Simulation summary

formula & symmetry & case & functional & remark & result & experiment \\
\hline
CuMo & No. 123 & - & MACE-MPA-0 (machine-learned potential) & - & cell volume per atom 13.9 Å³/atom & - \\
wurtzite InN & P63mc & - & DFT (PBEsol) & doubtful & modulus of rigidity (Hill average) 52.79 GPa; polycrystalline Young's modulus (Hill) 140.1 GPa; elastic stiffness coefficient c11 212.5 GPa; elastic stiffness coefficient c12 107.9 GPa; elastic stiffness coefficient c13 88.40 GPa; elastic stiffness coefficient c33 221.6 GPa & C12 104 GPa (wurtzite, 300 K); InN (P63mc): C11 225 GPa (film, grazing-incidence inelastic x-ray scattering), C13 108 GPa (film, grazing-incidence inelastic x-ray scattering), C33 265 GPa (film, grazing-incidence inelastic x-ray scattering) \\
AlNiCoTi & No. 99 & - & DFT (PBEsol) & - & density of states within about 0.2 eV of the Fermi energy 0.939 states/eV per atom; average vF 2.608 10⁵ m/s; largest atomic spin magnetic moment 0.012 μB & - \\
ordered Sn0.75Si0.25C & No. 38 & Imm2 ordering & DFT (PBE) & - & hole effective mass (harmonic mean over directions) 0.275 m0; modulus of rigidity (Hill average) 97.15 GPa; polycrystalline Young's modulus (Hill) 236.6 GPa; highest Γ-point phonon frequency of the simulation cell 690.5 cm-1; energy per atom referenced to the P-43m atomic arrangement 32.96 meV/atom & - \\
Ba2CaWO6 & I4/m & - & r2SCAN meta-GGA & doubtful: it includes the strain energy of another functional's geometry & heat of formation -3.05 eV atom⁻¹ & - \\
BaSiN2 & No. 64 & - & DFT (PBE) & - & cell volume per atom 15.7 Å³/atom & volume 15.09 Å³/atom (150 K, diffraction) \\
Sn3SeTe2 & No. 164 & ε_biax = -0.75% in the (0001) plane & PET-OMAD-S (machine-learned potential) & without LO-TO splitting & highest phonon wavenumber at q = 0 (without LO–TO splitting) 137 cm-1 & - \\
ordered MgS0.5Se0.5 & No. 8 & - & DFT (PBE) & - & cell volume per atom 24.9 Å³/atom & - \\
Zn2Cd2HgS5 & No. 160 & ε_biax = +3% in the (0001) plane & DFT (PBE) & - & hole effective mass (harmonic mean over directions) 0.282 m0; energy difference ΔE with respect to the unstrained lattice 11.96 meV/atom; average of the two in-plane principal stresses (tension taken as positive) 2.766 GPa & - \\
SnRb2Br3I3 & No. 42 & - & PET-MAD-S 1.6 (machine-learned potential) & without LO-TO splitting & highest phonon wavenumber at q = 0 (without LO–TO splitting) 205 cm-1 & - \\
half-Heusler NiMnSb & - & - & revPBE & - & net spin moment 1.34 Bohr magnetons per atom & saturation moment per atom 1.28 μB (C1b) \\
Co2SiWO7 & No. 8 & - & PET-OMat-S (machine-learned potential) & - & minimum optical phonon frequency ω_min at the Γ point (imaginary modes negative) -25.06 cm-1 & - \\